First-principles data

Rb₂SnZn₂Te₄ [C2/m] | PET-OMAD-S (machine-learned potential) | ΔHf -0.61 eV per atom
TiGaSi [Cmcm], under biaxial strain of +1.2% in the (001) plane | r2SCAN meta-GGA | softest optical mode frequency at q = 0 (negative if unstable) 104.0 cm-1
Sr₃PbSe₄ [Pmmm] | GGA-PBEsol | volume per atom 29.5 Å3/atom
YZrP₂ [R3̄m] | r2SCAN meta-GGA | ΔHf -1.71 eV per atom
InGa₃Te₂Se₂ [R3m], under biaxial strain of +1% in the (0001) plane | r2SCAN+D3(BJ) | lattice constant a 4.014 Å | unit-cell edge length c 49.74 Å | mass density 5.290 g/cc | average distance from each atom to its closest neighbor 2.565 Å | minimum first-shell coordination distance d_min of Se 2.538 Å | longest Se bond length in the first coordination shell 2.542 Å
ordered Sc₀.₅In₀.₅N [Pmn2₁] | GGA-PBEsol | static relative permittivity 12.4
Cs₂Be₂Br₅Cl [Cm] | r2SCAN meta-GGA | static relative permittivity 5.2
YCu₄Ag [F4̄3m] | HSE06 hybrid DFT | ΔHf -0.23 eV per atom
α-TiCr₂, sheared by +3.38% between the [001] and [110] axes | GGA-PBEsol | electronic DOS in a window of about ±0.2 eV centered on the Fermi energy 0.542 states/eV per atom | energy relative to the unstrained structure 3.725 meV/atom | τ_shear 2.794 GPa
ScAu4Al [F-43m] | WC | electronic DOS in a window of about ±0.2 eV centered on the Fermi energy 0.271 states/eV per atom | G_Hill 33.07 GPa | VRH Young's modulus 91.55 GPa | single-crystal elastic constant C11 156.5 GPa | single-crystal elastic constant C12 119.3 GPa | single-crystal elastic constant C44 48.56 GPa
HfZrAuAg [P4mm] | HSE06 hybrid DFT | electronic DOS in a window of about ±0.2 eV centered on the Fermi energy 0.430 states/eV per atom | avg. Fermi velocity vF 5.352 10⁵ m/s
InGaScP₃ [P6₃mc], in the unit cell of InGaAlP₃ | GGA-PBEsol (remark: without LO-TO splitting) | highest-frequency Γ mode without LO–TO splitting 416 cm-1
Hg₅S₂SeTe₂ [R3m] | PET-OMat-S (machine-learned potential) | single-crystal elastic constant C44 12.61 GPa | Hill-averaged Poisson ratio 0.341 | polycrystalline longitudinal sound velocity 2.808 km/s | isotropic aggregate VS 1.381 km/s | elastic Debye temperature θD 146.0 K
KMgBi [P4/nmm], at 4 GPa | GGA-PBEsol | softest optical mode frequency at q = 0 (negative if unstable) 57.70 cm-1 | orientation-averaged phonon thermal conductivity at 300 K 5.241 W m⁻¹ K⁻¹ | 300 K lattice thermal conductivity (LTC) transverse to the c axis 6.658 W m⁻¹ K⁻¹ | lattice thermal conductivity in the c direction at 300 K 2.407 W m⁻¹ K⁻¹ | average κL at 300 K (isotopically pure) 5.352 W m⁻¹ K⁻¹; vs measured: KMgBi (P4/nmm) at ambient pressure: thermal conductivity = 3.4 W/(m K) (single crystal, in the basal plane, 300 K, steady-state heater and sink), thermal conductivity = 0.929 W/(m K) (single crystal, along c, 300 K, steady-state heater and sink)
FeSi-type RuGe, uniaxial strain ∥ [001]: -3%, transverse dimensions constant | PET-OMat-S (machine-learned potential) | energy relative to the unstrained structure 10.21 meV/atom | uniaxial stress (tension positive) -7.915 GPa
MgNiPdAl [I4/mmm] | PET-OMat-S (machine-learned potential) | incompressibility 111 GPa
SrAuSn [P4/nmm] | r2SCAN meta-GGA | ρλ product along [001] 89.36 10⁻¹⁶ Ω m²
NiPdIn₄ [P4/mmm] | PET-OMat-S (machine-learned potential) | ΔHf -0.26 eV per atom
KGaC₂O₆ [R3̄] | DFT-LDA | ΔHf -1.88 eV per atom
alpha-SnO, uniaxial strain ∥ [110]: -3%, transverse dimensions constant | optB88-vdW | theoretical lowest direct band-gap energy E_dir 1.932 eV; vs measured: unstrained SnO (P4/nmm): smallest direct gap = 2.27 eV
Ca₂ZnCd₃Ga₂Al₂ [C2] | GGA-PBEsol (remark: without LO-TO splitting) | highest-frequency Γ mode without LO–TO splitting 266 cm-1
Y₃NiLi₂Al₃ [P6̄2m] | MACE-MPA-0 (machine-learned potential) | single-crystal elastic constant C44 40.94 GPa | Hill-averaged Poisson ratio 0.241 | polycrystalline longitudinal sound velocity 4.994 km/s | isotropic aggregate VS 2.916 km/s | elastic Debye temperature θD 352.5 K
MoPt₂Zn [P4/mmm], in the unit cell of MoRh₂Zn | vdW-DF-cx | electronic DOS in a window of about ±0.2 eV centered on the Fermi energy 0.616 states/eV per atom | avg. Fermi velocity vF 4.159 10⁵ m/s
NiAgIn₄ [P4/mmm] | BLYP | volume per atom 25.1 Å3/atom